DFT results

Crystal & Symmetry & System & Functional & Remark & Static dielectric constant & observed \\
\hline
Pb3O4 (lead tetroxide) & Pbam & +4.5% uniaxial strain along [010], other dimensions held & r²SCAN & - & 24.3 & unstrained Pb3O4 (P42/mbc): static permittivity = 17.8 (at 400 MHz) \\
orthorhombic barium disilicide & - & +1.6% biaxial strain in the (010) plane, other dimensions held & GGA-PBEsol & doubtful & 20.3 & - \\
MgBa2S2Br2 & I4/mmm & -2% biaxial strain in the (100) plane & r²SCAN & - & 12.0 & - \\
BaSiTe3 & P-1 & - & GGA-PBEsol & doubtful & 18.4 & - \\
chalcopyrite copper aluminum sulfide & - & +2% uniaxial strain along [001] & GGA-PBEsol & - & 8.9 & unstrained CuAlS2 (I-42d): static permittivity = 7 \\
La3Sr2BaN3O3 & Cm & - & GGA-PBEsol & doubtful: it relaxed to a cell whose proportions differ from the given one's by over 8% & 43.4 & - \\
La2SeO5 & Aem2 & at 8 GPa & r²SCAN & - & 14.7 & - \\
ZrMgNa2Se4 & P2/m & +0.5% biaxial strain in the (010) plane & GGA-PBEsol & doubtful & 42.5 & - \\